DFT results

formula  space group  case  observed  theory  remark  result
C2N2O6S2  C2/c  -  -  PET-OMat-S+D3(BJ) (machine-learned potential)  -  average volume per atom 13.3 A^3/atom
Sr2AgO2Br  R-3m, no. 166  -  -  SCAN  doubtful  hole effective mass mh* harmonically averaged over directions 5.682 m_e
RuNi3Cu2  P3m1  -  -  GAM  doubtful: it includes the strain energy of another functional's geometry  ΔHf 0.14 eV/atom
Ta3Ti2W3  Immm, no. 71  -  -  EAM (force field)  -  average volume per atom 17.1 A^3/atom
KAg2PCl6  R3, no. 146  -  -  DFT (LDA)  -  calculated minimum vertical band gap 2.577 eV
γ-Ba4Ta2O9  P6_3/m, no. 176  at p = 4 GPa  -  optPBE-vdW  -  hole effective mass mh* harmonically averaged over directions 2.772 m_e
C2MgN2Se2  P2_1/c, no. 14  -  -  PET-OMAD-S+D3(BJ) (machine-learned potential)  -  average volume per atom 17.6 A^3/atom
Sr2CdZnO2Te2  P3m1, no. 156  -  -  DFT-HSE06  -  ΔHf -1.66 eV/atom
Mn2AlPt  P4/mmm  -  -  DFT-PBEsol  not the ground state  ΔHf -0.36 eV/atom
Ca2NdRuO6  Fm-3m, no. 225  -  -  DFT-r2SCAN  doubtful: the cell isn't fully relaxed  ΔHf -2.37 eV/atom
CH4N2O  P-42_1m, no. 113  at p = 3 GPa  CH4N2O (P-421m) at ambient pressure: optical gap = 6.18 eV (optical data)  PBEsol+D3(BJ)  -  calculated minimum vertical band gap 5.481 eV
ytterbium diiodide  Pnnm, no. 58  -  -  MACE-MPA-0 (machine-learned potential)  -  average volume per atom 41.3 A^3/atom
MgHg2ZnO4  Pmm2, no. 25  -  -  r²SCAN+D3(BJ)  -  average DOS within approximately ±0.2 eV of the Fermi level 0.103 states/eV per atom
Ni4Cu5  I4/mmm  -  -  DFT-PBEsol  -  net spin moment 0.05 μB per atom
Sc3S4  Cmmm, no. 65  -  -  DFT-r2SCAN  -  bulk modulus B0 77 GPa
InGa3Al2As2Sb4  P1, no. 1  P1 site ordering, fraction of unlike pairs = 36%  -  DFT-HSE06  -  volumetric mass density 5.057 g/cm3; average nearest-neighbor distance 2.546 Å; length of lattice vector a 7.411 Å; lattice constant b 9.578 Å; unit cell dimension c 9.589 Å
Ru2TaVO8  Imm2, no. 44  under biaxial strain of +2.4% in the (010) plane, other dimensions fixed  -  DFT-r2SCAN  -  average nearest-neighbor distance 1.947 Å; distance from vanadium to the closest atom in its first coordination shell 1.840 Å; longest V bond length in the first coordination shell 2.095 Å
Au3Cu7  C2/m, no. 12  -  -  DFT-r2SCAN  -  average volume per atom 13.4 A^3/atom
Ca4Bi2O  I4/mmm  -  -  r²SCAN+rVV10  doubtful: it includes the strain energy of another functional's geometry  ΔHf -1.76 eV/atom
Sc2H2FBr3  P3m1, no. 156  -  -  DFT (LDA)  -  hole effective mass mh* harmonically averaged over directions 1.377 m_e
La2CdPtO6  R-3, no. 148  -1.2% strain applied along the [1-100] axis  -  DFT-HSE06  -  unit cell dimension c 13.65 Å; volumetric mass density 8.259 g/cm3; average nearest-neighbor distance 2.101 Å; distance from lanthanum to the closest atom in its first coordination shell 2.345 Å; longest La bond length in the first coordination shell 2.664 Å; average transverse strain 0.454 %
Zr2Ru3IrSi2Ge  Amm2, no. 38  -  -  DFT-PBEsol  -  ΔHf -0.75 eV/atom
Hf2RePt  P4/mmm, no. 123  -  -  BEEF-vdW  -  ΔHf -0.76 eV/atom
wurtzite gallium monoarsenide  -  -  GaAs (sphalerite, F-43m): band gap = 1.42 eV (298 K)  DFT-PBEsol  -  calculated electronic band gap 0.38 eV